BaAu2Al2 [I4/mmm], at 0.5 GPa by DFT-PBEsol -> density of states within about 0.2 eV of the Fermi level 0.660 states/eV per atom, enthalpy relative to the P4/nmm structure 70.83 meV/atom
Dy2BiO2 [I4/mmm], at 2.5 GPa by DFT-HSE06 -> net magnetic moment 1.98 μB/atom
MnCoPd2Fe8 [I4mm] by DFT-r2SCAN -> net magnetic moment 2.39 μB/atom
SnZr3S4Se4 [P3m1] by DFT (LDA) -> density of states within about 0.4 eV of the Fermi level 0.193 states/eV per atom
C7H11NO5 [P-1] by rVV10 -> volume 8.7 Å³/atom; vs expt.: volume = 9.05 Å³/atom (295 K, diffraction)
ZnInPS [R3m] by DFT-HSE06 -> computed smallest direct gap 1.701 eV, hole mass (harmonic mean over directions) 0.261 m_e
Sc3CrN [Pm-3m] by r²SCAN+SOC (remark: not the ground state) -> net magnetic moment 1.10 μB/atom
YScO4 [Cm] by DFT-PBEsol -> lowest optical phonon at the zone centre (negative if imaginary) 163.9 cm⁻¹
CdClI [P2/m] by rev-vdW-DF2 -> volume 30.5 Å³/atom
CaBAsO5 [P3_121], on the lattice of CaBPO5 by r²SCAN0 -> computed band gap 6.53 eV
antimony telluride [R-3m], +1.5% biaxial strain in the (10-10) plane, other dimensions held by OFR2 -> computed band gap 0.00 eV; vs expt.: unstrained Sb2Te3 (phase not stated): band gap = 0.3 eV (thermal gap, slowly crystallized samples; zero gap also reported)
SrCaAu2Sn2 [P-3m1] by PET-OMat-S (machine-learned potential) -> elastic constant C44 21.63 GPa, Poisson's ratio (Hill average) 0.261, longitudinal speed of sound in a polycrystal 3.251 km/s, transverse speed of sound in a polycrystal 1.850 km/s, elastic Debye temperature 206.6 K
TaRe3Se6Te2 [P-6m2] by DFT (LDA) -> density of states within about 0.4 eV of the Fermi level 0.841 states/eV per atom, largest spin moment on one atom 0.001 μB
PdNSe2F6 [Cmmm] by SOGGA (remark: doubtful: it includes the strain energy of another functional's geometry) -> formation energy -0.80 eV/atom
Si3C4 [C2/m], +4.5% shear strain between [100] and [010] by DFT-HSE06 -> computed smallest direct gap 2.337 eV, hole mass (harmonic mean over directions) 0.446 m_e, energy relative to the unstrained cell 13.67 meV/atom, shear stress 9.879 GPa
MgSiCo2 [Fm-3m] by DFT (LDA) -> formation energy -0.41 eV/atom
Au2CdPbS3Te [Cm], on the lattice of Ag2CdPbS3Te by DFT-r2SCAN (remark: doubtful: a control may not isolate what it is meant to, or may not be quite as described) -> bulk modulus 32 GPa
C40 tantalum disilicide [P6_422], -1% uniaxial strain along [11-20] by mTASK -> density of states within about 0.2 eV of the Fermi level 0.308 states/eV per atom
Cr3Ir [Pm-3n] by WC -> computed band gap 0.00 eV; vs expt.: band gap = 0 eV (a metal, no gap)
Pb2MnWO6 [C2/m], spins 120° spiral by DFT-PBEsol -> mean distance to the nearest neighbour 2.078 Å
CBrAs [R3m], -1.5% biaxial strain in the (0001) plane, other dimensions held by rVV10 (remark: doubtful) -> mean electron effective mass 0.94 m_e
Li3AcSb2 [P-3m1] by MS0 -> hole mass (harmonic mean over directions) 0.302 m_e
Cd4Hf3SnO12 [P-1], +3% uniaxial strain along [001], other dimensions held by DFT-PBEsol -> computed band gap 1.97 eV
iron disilicide [C2/m] by HISS (remark: doubtful) -> computed smallest direct gap 1.136 eV; vs expt.: FeSi2 (β, Cmce): smallest direct gap = 0.87 eV (single crystal, 300 K, p-type, from fit to temperature dependence, optical absorption)
RaSrCaFeO6 [F-43m] by DFT-r2SCAN -> lattice constant a 8.202 Å, density 6.086 g/cm³, mean distance to the nearest neighbour 2.096 Å
Sc2Ga3 [Immm] by DFT-r2SCAN -> longest distance from Ga to its first shell of neighbours 2.534 Å
TiHf2NbO8 [Cm] by SevenNet-l3i5 (machine-learned potential) -> lowest optical phonon at the zone centre (negative if imaginary) 63.85 cm⁻¹
CoCu3Pt4 [P4/mmm] by DFT-PBEsol -> density of states within about 0.2 eV of the Fermi level 0.860 states/eV per atom, spin polarisation near the Fermi level -23.80 %, largest spin moment on one atom 1.934 μB
NbMnNiAl [F-43m] by RPA@PBEsol (remark: doubtful: it includes the strain energy of another functional's geometry) -> formation energy -0.27 eV/atom
ScSiIO6 [P312] by M05 -> computed band gap 3.45 eV
GeSeTe [Immm], at 3 GPa by HSE06+D3(BJ) -> computed band gap 0.00 eV
KCNS [Pbcm], +3% uniaxial strain along [100] by DFT-PBEsol -> volume 20.8 Å³/atom; vs expt.: unstrained KCNS (Pbcm): volume = 20.93 Å³/atom (diffraction)